DFT results

- K3PS3 (R3m, rhombohedral): HSE06 ρ 2.054 g/cm^3, nearest-neighbor distance averaged over all atoms 2.573 Å, lattice parameter a 10.43 Å, c-axis lattice parameter 6.290 Å, average K-site bond length (14 nearest neighbors) 3.677 Å
- antifluorite lithium oxide, uniaxial strain ∥ [110]: +2.4%: PET-OMAD-S (machine-learned potential) strain energy 2.031 meV per atom, applied uniaxial stress (σ > 0 for tension) 3.357 GPa
- MoPt2Ni (P4/mmm, tetragonal): BLYP net magnetic moment μ 0.2 Bohr magnetons per atom
- TaWTiC3 (R3, rhombohedral): HSE06 volume 11 Å^3/atom
- Zr2PbGeS6Se2 (Cm, monoclinic), (100) plane strained biaxially by +0.5%: HSE06+D3(BJ) calculated energy gap 1.1 eV
- YAu2Al2 (I4/mmm, tetragonal): LDA E_form -0.8 eV/atom
- MgSbTe2Br (C2/m, monoclinic): TASK directional harmonic mean hole mass ⟨1/mh*⟩⁻¹ 0.598 m_0
- hafnium oxide (C2/m, monoclinic): HSE06 calculated lowest direct bandgap 6.904 eV; vs experiment: HfO2 (monoclinic, P21/c): smallest direct gap 5.61 eV (powder, 300 K, diffuse reflectance)
- YSc2Al3N6 (P-3m1): r²SCAN volume 10 Å^3/atom
- Pd2PtTe3Se3 (R3, rhombohedral): MACE-MPA-0 (machine-learned potential) E_form -0.4 eV/atom
- CrB-type YSi (Cmcm), +1.6% uniaxial strain along [100], other dimensions held: r²SCAN lowest optical phonon frequency at Γ (imaginary shown as negative) 147.5 cm-1
- BaSrIn4S4Se4 (C222), at 4 GPa: HSE12 calculated lowest direct bandgap 3.461 eV
- ScZn2NiB (P4/mmm, tetragonal): GGA-PBEsol lowest optical phonon frequency at Γ (imaginary shown as negative) -151.9 cm-1
- Pb2MgS3 (P-3m1): r2SCAN0+SOC volume 23 Å^3/atom
- Ge3TeSe8 (R-3m, rhombohedral): LDA (remark: doubtful: it includes the strain energy of another functional's geometry) E_form -0.1 eV/atom
- CaMgPd2O6 (Amm2, orthorhombic): r2SCAN+D3(BJ) total (electronic + ionic) dielectric constant 18
- ScIrNiIn (F-43m, cubic): GGA-PBEsol bulk modulus 162 GPa
- In2Te5 (C2/m), +1.5% uniaxial strain along [010]: rVV10 lowest optical phonon frequency at Γ (imaginary shown as negative) 32.60 cm-1
- palladium silicide (R-3m, rhombohedral): MS1 density of states within about 0.2 eV of the Fermi energy 0.236 states/eV per atom, ΔE relative to P-62m 97.73 meV per atom
- ordered Ge0.5Si0.5C (R3m, rhombohedral), uniaxial strain ∥ [0001]: -1%: PET-OMAD-S (machine-learned potential) average κL at room temperature 184.6 W/m·K, 300 K lattice thermal conductivity (LTC) transverse to the c axis 213.2 W/m·K, c-axis lattice thermal conductivity at room temperature 127.4 W/m·K, isotopically pure lattice thermal conductivity κ_pure at room temperature, averaged over x, y and z 251.9 W/m·K
- LiYOS (P4/nmm): GGA-PBEsol (remark: doubtful) directional harmonic mean hole mass ⟨1/mh*⟩⁻¹ 0.701 m_0
- cadmium diarsenide (I4122, tetragonal): PBEsol+D3 volume 24 Å^3/atom
- TaIrPtZn (I-4m2, tetragonal): AM05 density of states within about 0.4 eV of the Fermi energy 0.352 states/eV per atom
- ordered Ga0.2In0.8As (Cm, monoclinic): GGA-PBEsol volume 27 Å^3/atom
- Ti2Pt2AlSb (I-42d, tetragonal): r²SCAN E_form -1.0 eV/atom
- GeSO (Cm, monoclinic): MACE-MPA-0 (machine-learned potential) (remark: doubtful: it includes the strain energy of another functional's geometry) E_form -0.8 eV/atom
- CaMgCd2O4 (Cmmm, orthorhombic): r²SCAN volume 12 Å^3/atom
- Fe6Al3VSi2 (Cmmm): PET-OMat-S (machine-learned potential) (remark: without LO-TO splitting) highest optical phonon frequency at Γ 392 cm-1
- Hf3P4 (R-3m, rhombohedral): PBEsol+SOC (remark: doubtful: it includes the strain energy of another functional's geometry) E_form -1.0 eV/atom
- Sc4OSe3 (Cmmm): GGA-PBEsol lowest optical phonon frequency at Γ (imaginary shown as negative) 77.56 cm-1
- HfTaNbIr (F-43m, cubic): GGA-PBEsol density of states within about 0.2 eV of the Fermi energy 0.785 states/eV per atom, average Fermi velocity 3.579 10⁵ m/s, shear modulus (VRH average) 87.79 GPa, E_VRH 232.3 GPa, C11 356.6 GPa, C12 150.5 GPa
- BaBe2As2 (I4/mmm, tetragonal): r²SCAN ρ 5.108 g/cm^3, nearest-neighbor distance averaged over all atoms 2.549 Å, lattice parameter a 3.871 Å, c-axis lattice parameter 13.24 Å, average As-site bond length (4 nearest neighbors) 2.339 Å